First-principles data

iron monoselenide (FeSe) in Cmme, no. 67, external pressure of 2 GPa / rev-vdW-DF2 / length of lattice vector a: 5.043 Å / length of lattice vector b: 5.141 Å / unit-cell parameter c: 5.384 Å / volumetric mass density: 6.415 g/cm³ / average nearest-neighbor distance ⟨dNN⟩: 2.321 Å / minimum first-shell distance around Fe: 2.321 Å [measured: FeSe (Cmme): a = 5.309, b = 5.331, c = 5.487 Å (50 K, neutron powder diffraction, on the paper's own axes); FeSe (P4/nmm) at ambient pressure: density 6.7 g/cm³ (300 K)]
ZnCu2Zr3 in Fd-3m, no. 227, external pressure of 6 GPa / PBEsol / length of lattice vector a: 11.57 Å / volumetric mass density: 7.998 g/cm³ / average nearest-neighbor distance ⟨dNN⟩: 2.641 Å / minimum first-shell distance around Zr: 2.798 Å / maximum first-shell bond length around zirconium: 3.214 Å / volume change: -4.150 %
GaLi3 in Fm-3m, no. 225, uniaxial [111] strain of +1% / PBE / length of lattice vector a: 6.397 Å / volumetric mass density: 2.298 g/cm³ / average nearest-neighbor distance ⟨dNN⟩: 2.763 Å / minimum first-shell distance around Ga: 2.763 Å / maximum first-shell bond length around gallium: 2.790 Å / ⟨ε⊥⟩: -0.128 %
α-selenium(I) bromide, under biaxial strain of -0.8% in the (010) plane / rev-vdW-DF2 / length of lattice vector a: 15.04 Å / length of lattice vector b: 6.404 Å / unit-cell parameter c: 4.686 Å / volumetric mass density: 4.676 g/cm³ / average nearest-neighbor distance ⟨dNN⟩: 2.405 Å / minimum first-shell distance around Br: 2.468 Å [measured: SeBr (Aea2): a = 14.069, b = 6.744, c = 5.309 Å (diffraction, on the paper's own axes)]